Simulation summary

formula & symmetry & system & theory & remark & result & expt. \\
\hline
cubic GaN & - & - & LDA & - & mean electron mass 0.16 m_e & electron mass 0.15 m_e (zincblende) \\
TiO2 & P3121 & +1% uniaxial deformation along [11-20] & GFN1-xTB (tight binding) & doubtful & hole mass (harmonic mean over directions) 2.614 m_e & unstrained TiO2 (anatase, I41/amd): hole mass 0.8 m_e (298 K) \\
Li2TaNbO6 & Pmm2 & - & LDA & doubtful: it includes the strain energy of another functional's geometry & energy of formation -2.89 eV/atom & - \\
HfZr2O6 & Immm & at 1.5 gigapascals & PBEsol & - & lattice constant a 3.565 Å; lattice constant b 5.042 Å; lattice constant c 10.70 Å; density 7.893 g/cm³; mean distance to the nearest neighbour 2.176 Å; shortest distance from Zr to its first shell of neighbours 2.187 Å & - \\
PdMoTe4 & P-3m1 & at 1.5 gigapascals & r²SCAN & - & density of states within about 0.2 eV of the Fermi level 0.545 states/eV per atom & - \\
NbW & Cmmm & -1.5% uniaxial deformation along [010] & PBEsol & without LO-TO splitting & top optical phonon 236 cm-1 & - \\
GeO2 & C2221 & - & r²SCAN & - & density 3.563 g/cm³; mean distance to the nearest neighbour 1.734 Å; lattice constant a 5.031 Å; lattice constant b 9.031 Å; lattice constant c 8.586 Å; mean distance from the Ge site to its 4 nearest neighbours 1.741 Å & GeO2 (phase not stated): density 4.228 g/cm³ (298 K) \\
elpasolite K2NaAlF6 & - & under biaxial strain of -2.25% in the (111) plane & PBEsol & - & static permittivity 6.8 & - \\
Fe3Co2Ni & P-3m1 & - & EAM (force field) & - & shear modulus (Hill average) 59.32 GPa; Young's modulus (Hill average) 159.2 GPa; elastic constant C11 294.2 GPa; elastic constant C12 120.9 GPa; elastic constant C13 86.90 GPa; elastic constant C33 330.0 GPa & - \\
ordered Ta0.5Nb0.5P & Imm2 & under biaxial strain of +1% in the (100) plane & PET-OMat-S+D3(BJ) (machine-learned potential) & without LO-TO splitting & top optical phonon 393 cm-1 & - \\
Ag2Co2Si2O7 & Ama2 & - & PBE+U & - & net moment 0.00 μB/atom & - \\
CuIn2GeO6 & P-6m2 & - & MACE-MPA-0 (machine-learned potential) & - & bulk modulus 147 GPa & - \\
Cd6S5Se & P3m1 & - & PBE & - & volume 26.5 Å³/atom & - \\
ordered MoSe1.5Te0.5 & P-3m1 & - & PBE+D3(BJ) & - & energy of formation -0.57 eV/atom & - \\
TiB & Pnma & +4.5% shear strain between [001] and [010] & SevenNet-0 (machine-learned potential) & - & energy relative to the unstrained cell 8.188 meV/atom; shear stress 5.492 GPa & - \\
SnGe4SeTe4 & Cm & - & LDA & - & hole mass (harmonic mean over directions) 0.231 m_e & - \\
YGa2Al3N6 & P3m1 & ε_biax = +3% in the (11-20) plane, all other strains zero & GLLB-SC & - & theoretical band gap 3.20 eV & - \\
RbAlO2 & Fd-3m & - & PBEsol & - & mean electron mass 0.38 m_e & - \\
CaZn3O4 & C2/m & - & PBEsol & - & mean electron mass 0.24 m_e & - \\
hcp Zn & P63/mmc & -2% uniaxial strain along [0001] & r²SCAN & - & volume 14.2 Å³/atom & unstrained Zn (P63/mmc): volume 15.21 Å³/atom (diffraction) \\
ZrTa2IrCo8 & Cm & - & PBE & - & density 12.21 g/cm³; mean distance to the nearest neighbour 2.563 Å; lattice constant a 9.044 Å; lattice constant b 5.249 Å; lattice constant c 6.399 Å; β of the conventional cell 90.33 ° & - \\
CdAl2SnO6 & P-3m1 & +1.5% biaxial strain in the (0001) plane & r²SCAN+D3(BJ) & - & volume 11.4 Å³/atom & - \\
Hf2Nb2VC5 & R3m & - & SCAN & - & density of states within about 0.2 eV of the Fermi level 0.320 states/eV per atom & - \\
HgCdSe2 & P3m1 & at 3 GPa & Stillinger-Weber (force field) & without LO-TO splitting & top optical phonon 261 cm-1 & - \\